First-principles data

optB88-vdW gives a neutral B interstitial in Ca2Pt3AuGe4 in P-4m2 (30-atom cell, from the pure elements) (remark: doubtful: it includes the strain energy of another functional's geometry) a defect formation energy of 2.14 eV.

MS-PBEl gives a (110) slab of ZrAg2In in #99 (9.0-Å-thick slab) (remark: doubtful: it includes the strain energy of another functional's geometry) a surface energy of 1.11 J/m2.

PBEsol predicts that a thin film exposing the (10-10) face of Ti2Ge (roughly 12 Å in thickness, outermost Ti sites occupied by W) has a density of states within about 0.2 eV of the Fermi level of 0.767 states/eV per atom.

HISS gives MgAg2TeSe4 in #74 a density of states within about 0.4 eV of the Fermi level of 0.091 states/eV per atom.

AM05 predicts that neutral Pt_{Y} (site 2 of 2) in Y3TaPt12 in #123 (32-atom host supercell, chemical potentials taken from the elemental phases) (remark: doubtful: it includes the strain energy of another functional's geometry) has a defect formation energy of 4.72 eV.

HISS gives P_{Se} (3-fold site) in RbTlCdSe2 in #12 (1 out of 12) a calculated gap between filled and empty levels of 1.192 eV, a net spin moment of the cell of 1 μB and a largest spin moment on one atom of 0.417 μB.

r2SCAN predicts that a (010) slab of strontium tungsten oxide (SrWO4) in #13 (17.3-Å-thick slab) has an electron affinity of 3.37 eV.

HSE06 gives the (110) surface of Ca4Al2N in I41/amd (8.5 Å film) a calculated band gap of 0.00 eV.

PBEsol gives Ag4MoWO8 in #216 (remark: doubtful: the cell and its end members may not have kept one structure) an energy of mixing from Ag2MoO4 and Ag2WO4 in the Fd-3m structure of -0.323 meV/atom.

r2SCAN gives neutral La_{Y} in LaYGaAl in #216 (32-atom host supercell, chemical potentials taken from the elemental phases) a defect formation energy of 0.23 eV.

TM gives a (100) slab of MgIrZn2 in #119 (5.6-Å-thick slab) (remark: doubtful) a density of states within about 0.2 eV of the Fermi level of 0.414 states/eV per atom.

PBEsol gives a (110) slab of TbHg in #221 (5.2-Å-thick slab) a mean distance to the nearest neighbour of 3.097 Å, a distance between the film's outermost nuclei of 2.686 Å and a shortest distance between two atoms of 3.097 Å.

PBEsol predicts that a (100) slab of Hf3Si in #139 (4.1-Å-thick slab) has a density of states within about 0.2 eV of the Fermi level of 1.236 states/eV per atom.

r2SCAN predicts that a (10-10) slab of Ga3N2P in #157 (5.1-Å-thick slab) has a mean distance to the nearest neighbour of 1.979 Å, a distance between the film's outermost nuclei of 4.226 Å and a shortest distance between two atoms of 1.862 Å.

HSE06 gives a (110) slab of Co2PtPd in #123 (7.5-Å-thick slab) (remark: doubtful: the cells may be in different spin or electronic states, so their differences needn't come from the stated change) a work function of 4.60 eV.

SevenNet-0 (machine-learned potential) gives MnFe4Co in P3m1 (remark: without LO-TO splitting) a top optical phonon of 336 cm-1.

LDA gives a (110) slab of TaMoN in #129 (10.8-Å-thick slab) a density of states within about 0.2 eV of the Fermi level of 0.391 states/eV per atom.

GFN1-xTB (tight binding) predicts that neutral Si_{C} in Ge10Si5C in #6 (64-site supercell) has a density of states within about 0.4 eV of the Fermi level of 0.117 states/eV per atom.

r2SCAN predicts that neutral O_{i} in Ba2MgSbO6 in #225 (30-atom host supercell, chemical potentials taken from the elemental phases) has a defect formation energy of 1.48 eV.

HSE06 gives a sheet of At2Br an ionization energy of 6.71 eV.

r2SCAN gives neutral P_{N} (site 1 of 2) in Ga6N2P3As in #156 (36-atom host supercell, chemical potentials taken from the elemental phases) a defect formation energy of -1.12 eV.

PBEsol predicts that Ca4Ag4BiSb3 in Pm has an energy of formation of -0.68 eV/atom.

DD-r2SCANH predicts that Bi_{Sn} in Sn6SiO8 in #216 (16.7% Bi substitution) (remark: doubtful) has a calculated widest gap near the Fermi level of 1.031 eV.

BEEF-vdW predicts that a (010) slab of Nb2W2Mo in #42 (6.8-Å-thick slab) (remark: doubtful: it includes the strain energy of another functional's geometry) has a surface energy of 2.94 J/m2.

B1WC gives chalcopyrite silver aluminum diselenide a volume of 23.9 Å³/atom. Experimentally, it has a volume of 23.83 Å³/atom (diffraction).

SOGGA predicts that a (110) slab of La2InGe in #38 (9.4-Å-thick slab) (remark: doubtful: it includes the strain energy of another functional's geometry) has a surface energy of 0.93 J/m2.

LDA gives Re_{Mn} in MnI4 in #2 (1 out of 6) (remark: doubtful: the moment doesn't fit the electron count, so bands are partly filled on this k-mesh) a calculated gap between filled and empty levels of 0.000 eV.

PBEsol predicts that neutral Ar_{i} in RaThN2 in #194 (32-atom host supercell, chemical potentials taken from the elemental phases) has a defect formation energy of 5.58 eV.

HSE06 gives neutral Zr_{Sn} in Ba2ZrSnO6 in #225 (40-atom host supercell, chemical potentials taken from the elemental phases) (remark: doubtful: it includes the strain energy of another functional's geometry) a defect formation energy of -5.62 eV.

OFR2 gives ZnSbN in #8 (remark: doubtful: the average over energy may be far from the value at the Fermi level itself, and can even change the other way) a density of states within about 0.4 eV of the Fermi level of 0.199 states/eV per atom.

mTASK gives neutral O_{i} in CaPt3B in #187 (30-site supercell) a density of states within about 0.4 eV of the Fermi level of 0.242 states/eV per atom.

PBEsol gives BaPb4Te2S3 in Imm2 a volume of 30.0 Å³/atom.